First-principles data

According to DFT (r2SCAN), rutile-type ZrO2 has a shear modulus of 99 GPa and a Young's modulus of 257 GPa. As measured, ZrO2 (monoclinic, P21/c) has a shear modulus of 96.5 GPa. As measured, ZrO2 (phase not stated) has a Young's modulus of 190 GPa (298 K).

According to r2SCAN+rVV10, HfSe3 (P21/m) (temperature: 300) has a lattice thermal conductivity in its best direction at 300 K by the Boltzmann equation in r2SCAN of 8.51 W/(m K), a mean lattice thermal conductivity with one isotope of each element at 300 K by the Boltzmann equation in r2SCAN of 4.67 W/(m K), a share of the heat-carrying phonons' scattering that is by four-phonon collisions at 300 K by the Boltzmann equation in r2SCAN of 11.0 %, a free path beyond which half of the heat is carried at 300 K by the Boltzmann equation in r2SCAN of 39.1 nm, a lattice thermal conductivity along a at 300 K by the Boltzmann equation in r2SCAN of 4.43 W/(m K) and a lattice thermal conductivity along b at 300 K by the Boltzmann equation in r2SCAN of 8.51 W/(m K).

At the DFT (r2SCAN) level, MgB2C (Cmcm) shows a bulk modulus of 162 GPa.

According to hybrid DFT (HSE06), GaZnScCaAs2O2 (R3m) (carriers: electrons) has an electron mass in HSE06, in the lightest direction of 0.32 mₑ, an electron mass in HSE06, in the heaviest direction of 3.48 mₑ, an assured density-of-states mass of the electrons in HSE06 of 1.65 mₑ, a complexity factor of the electrons in HSE06 of 7, an assured complexity factor of the electrons in HSE06 of 7 and a least vertical distance from the electrons' band to the next, near its edge, in HSE06 of 0.74 eV.

At the hybrid DFT (HSE06) level, SnZrO4 (Pmn21) shows a calculated band gap of 4.0 eV.

According to hybrid DFT (HSE06), AgTmPo2 (P-3m1) (remark: 4f levels left out) has a calculated band gap of 1.0 eV.

At the strained cells' levels (r2SCAN, without spin-orbit coupling) level, SnZnAg2S4 (I-42m) shows a holes' deformation potential of 2.9 eV.

According to hybrid DFT (HSE06), Mg2BN2Cl (P-6m2) has a calculated band gap of 4.3 eV.

According to hybrid DFT (HSE06), Cs5SnP3 (P21/c) has a calculated least direct gap of 1.65 eV.

According to a fit to the RPA's screening (on r2SCAN's bands), Ge3SiO8 (Immm) has an inverse range of the screening of 1.54 Å⁻¹.

At the hybrid DFT (HSE06) level, TlF (Cmcm) shows a complexity factor of the holes in HSE06 of 3.0, a hole mass in HSE06, in the lightest direction of 0.47 mₑ, a hole mass in HSE06, in the heaviest direction of 2.96 mₑ, a least vertical distance from the holes' band to the next, near its edge, in HSE06 of 1.31 eV, an assured complexity factor of the holes in HSE06 of 3.0 and an assured density-of-states mass of the holes in HSE06 of 2.05 mₑ.

At the HSEsol, of the electrons alone, at long wavelengths level, Lu2MgAu2Se5 (P3m1) shows a birefringence of 0.272 and a refractive index of 2.349.

At the DFT (r2SCAN) level, W7GeSi4 (P4/nmm) shows a volume of 15 Å³/atom.

According to r2SCAN+rVV10, TaSbN2 (R-3m) has a density of 9.44 g/cm³, an energy above competing phases of 241 meV/atom, a cohesive energy of 5.82 eV/atom and a states at Fermi level of 0.26 per eV per atom.

At the r2SCAN+U level, NbMoO4 (Pbcn) shows an energy of formation of -2.6 eV/atom.

According to hybrid DFT (HSE06), ThAl2Ba3O8 (P21) has a calculated least direct gap of 5.83 eV.

According to DFT (r2SCAN), Ta2BaO6 (P4/mmm) has a bulk modulus of 213 GPa.

At the G0W0 from r2SCAN level, ZrHfN2 (R-3m) shows a lifetime of electrons at 2 eV by G0W0 of 7.5 fs, an inelastic mean free path of electrons at 2 eV by G0W0 of 6.6 nm, an inelastic mean free path of electrons at 5 eV by G0W0 of 1.0 nm, a lifetime of holes at 2 eV by G0W0 of 5.8 fs and an inelastic mean free path of holes at 2 eV by G0W0 of 5.6 nm.

At the DFT (r2SCAN) level, Tc4MoSi3 (I4/mcm) shows an energy of formation of -0.4 eV/atom.

According to DFT (r2SCAN), AlSbO4 (I41md) has a mean linear thermal expansion at 300 K in the full quasi-harmonic approximation by r2SCAN of 4.7 10⁻⁶/K, a share of the positive part of the expansion at 300 K that modes with a negative Grüneisen parameter cancel, by r2SCAN of 1 % and a ratio of the lattice thermal conductivity to the linear expansion at 300 K in r2SCAN of 6.19 MW/m.

According to r2SCAN+D4, from the Fermi surface, Bi3Se4 (R-3m) has a mean plasma frequency of 3.02 eV.

At the DFT (r2SCAN) level, Sr2MnWO6 (P21/c) shows a density of 6.59 g/cm³, an energy above competing phases of -40 meV/atom and a cohesive energy of 5.96 eV/atom. As measured, Sr2MnWO6 (cubic, (NH4)3FeF6 type, Fm-3m) has a density of 6.59 g/cm³ (calculated from lattice constant).

At the DFT (r2SCAN) level, the (2 1 0) B2 CoFe surface (Pm-3m) shows a work function of 4.3 eV.

According to hybrid DFT (HSE06), Sn2TeSe (P21/m) has a calculated least direct gap of 1.12 eV.

At the r2SCAN+rVV10 level, W5Mo (Cmmm) shows an energy above competing phases of 9 meV/atom and a states at Fermi level of 0.41 per eV per atom.

According to PBEsol, with independent particles, C40 NbSi2 (P6222) (gap: HSE06, wavelength: 365, period: 100, width: 30, height: 150) has a film's refractive index n at 365 nm of 4.12 and a film's extinction coefficient k at 365 nm of 2.78.

At the phonons at Γ and the response to a field (r2SCAN) level, Ag2ZnSiTe4 (I-42m) (temperature: 600, bands: hse06, carriers: electrons, doping: 19) shows a static permittivity, as AMSET was given it of 12.2 and a polar phonon's effective energy of 21 meV.

At the anisotropic Eliashberg theory in r2SCAN level, Zr3HfMgY2Li2N8 (P3m1) shows a superconducting temperature by anisotropic Eliashberg theory in r2SCAN of 0.5 K.

At the DFT (r2SCAN) level, Ir3Y2Ge5 (P4mm) shows a shear modulus of 40 GPa and a Young's modulus of 110 GPa.

According to r2SCAN+U+rVV10, delafossite GaCuO2 has a volume of 11 Å³/atom. In the lab, it shows a volume of 11.32 Å³/atom (diffraction).

At the DFT (r2SCAN) level, the (10-12) Rh3Bi3O11 surface (P-3m1) shows a surface energy of 0.9 J/m2.

According to DFT (r2SCAN), the (1 0 1) AlTaSi surface (Cmcm) has a surface energy of 1.8 J/m2.